DFT results

When zinc-blende indium(III) antimonide(110) surface (F-43m) (14.1 Å thick film) is calculated with PBE+D3 (remark: doubtful: it includes the strain energy of another functional's geometry), the surface energy is 0.50 J/m².
We ran PBEsol+D3(BJ) on InGa2P2As(010) surface (Imm2) (8.0 Å thick film) (remark: doubtful: it includes the strain energy of another functional's geometry) and found that its surface energy is 0.99 J/m².
When the (001) surface of TaGeSi (C2) (20.0 Å film) is calculated with DFT (PBEsol), the surface energy is 2.25 J/m².
When In2GaP3(100) surface (Imm2) (6.0 Å thick film) is calculated with PBE+D3(BJ) (remark: doubtful: it includes the strain energy of another functional's geometry), the surface energy is 0.93 J/m².
When RuNi(100) surface (C2/m) (8.3 Å thick film) is calculated with DFT-LDA, the surface energy is 2.84 J/m².
We ran DFT (PBE) on the (010) surface of SnSiO4 (Cmmm) (12.9 Å film) (remark: doubtful: it includes the strain energy of another functional's geometry) and found that its surface energy is 1.03 J/m².
When CoNiAl2(001) surface (P2_1) (18.3 Å thick film) is calculated with MACE-MPA-0 (machine-learned potential), the surface energy is 2.48 J/m².
We ran r²SCAN+D3(BJ) on rock-salt barium monoxide(110) surface (11.9 Å thick film) (remark: doubtful: it includes the strain energy of another functional's geometry) and found that its surface energy is 0.93 J/m².
We ran DFT (PBE) on rock-salt NaCl(110) surface (Fm-3m) (8.0 Å thick film) and found that its surface energy is 0.31 J/m². When NaCl (Fm-3m) is measured, the surface energy is 0.3 J/m² (in air, splitting).
We ran PET-OMat-S (machine-learned potential) on the (100) surface of Sc2InN3 (C2/m) (9.5 Å film) and found that its surface energy is 1.98 J/m².
When CaGeSi(11-20) surface (R3m) (3.9 Å thick film) is calculated with DFT (PBE), the surface energy is 0.76 J/m².
When GeSi4C(010) surface (Cm) (3.6 Å thick film) is calculated with PET-MAD-S 1.6 (machine-learned potential), the surface energy is 1.08 J/m².
We ran MACE-MPA-0 (machine-learned potential) on MnCoNi2(110) surface (F-43m) (7.9 Å thick film) and found that its surface energy is 1.78 J/m².
When Nb3WSi8(010) surface (Immm) (8.1 Å thick film) is calculated with DFT (PBE), the surface energy is 1.90 J/m².
When the (010) surface of Ag2Ni3Sn2 (Cm) (4.0 Å film) is calculated with DFT (r2SCAN), the surface energy is 1.11 J/m².
We ran DFT (r2SCAN) on Y2CO(10-10) surface (R-3m) (5.0 Å thick film) and found that its surface energy is 2.04 J/m².
When CuAl7(11-20) surface (R-3m) (7.1 Å thick film) is calculated with DFT-LDA (remark: doubtful: it includes the strain energy of another functional's geometry), the surface energy is 1.25 J/m².
When ordered NiGe0.5Si0.5(010) surface (P2_1/m) (6.8 Å thick film) is calculated with optB86b-vdW (remark: doubtful: it includes the strain energy of another functional's geometry), the surface energy is 1.88 J/m².
We ran MACE-MPA-0 (machine-learned potential) on the (111) surface of Te (Pm-3m) (10.9 Å film) and found that its surface energy is 0.26 J/m².
When molybdenum mononitride(10-10) surface (P6_3/mmc) (7.4 Å thick film) is calculated with DFT (r2SCAN), the surface energy is 2.29 J/m².
When chalcopyrite cadmium silicon diarsenide(110) surface (4.2 Å thick film) is calculated with DFT-LDA, the surface energy is 0.64 J/m².
When face-centered cubic aluminium(111) surface (4.7 Å thick film) is calculated with DFT-LDA, the surface energy is 0.97 J/m². Measurements on Al (Fm-3m) find a mean surface energy of 1.1 J/m² (300 K, approximate).
When Fe3Co(010) surface (Cmmm) (7.9 Å thick film) is calculated with DFT (PBEsol), the surface energy is 2.74 J/m².
When AuCuSn2(10-10) surface (P-3m1) (11.0 Å thick film) is calculated with PET-OMat-S (machine-learned potential), the surface energy is 0.61 J/m².
We ran PET-OMat-S (machine-learned potential) on SnSi2CGe2(010) surface (Imm2) (7.7 Å thick film) and found that its surface energy is 0.94 J/m².
We ran MACE-MPA-0 (machine-learned potential) on aluminium oxide(11-20) surface (R3m) (7.6 Å thick film) and found that its surface energy is 1.42 J/m². Experimentally, Al2O3 (phase not stated) has a mean surface energy of 0.9 J/m².
When In2Al2PAs3(010) surface (Cm) (8.2 Å thick film) is calculated with PET-MAD-S 1.6 (machine-learned potential), the surface energy is 0.66 J/m².
We ran DFT (PBE) on B20 rhodium monosilicide(001) surface (P2_13) (9.4 Å thick film) and found that its surface energy is 1.37 J/m².
We ran RPBE on the (110) surface of W (Im-3m) (17.9 Å film) (remark: doubtful: it includes the strain energy of another functional's geometry) and found that its surface energy is 3.04 J/m². Experiment gives W (Im-3m) a mean surface energy of 2.9 J/m² (crystal-vapor).
When platinum(001) surface (Fm-3m) (17.9 Å thick film) is calculated with MACE-MPA-0 (machine-learned potential), the surface energy is 2.04 J/m². In experiments on Pt (Fm-3m), the mean surface energy is 2.49 J/m² (by extrapolating the liquid's surface tension to 0 K).
We ran PET-MAD-S 1.6 (machine-learned potential) on the (100) surface of PtCu2 (C2/m) (11.9 Å film) and found that its surface energy is 2.03 J/m².
We ran DFT (r2SCAN) on InAl2N2P(11-20) surface (P3m1) (5.2 Å thick film) and found that its surface energy is 1.11 J/m².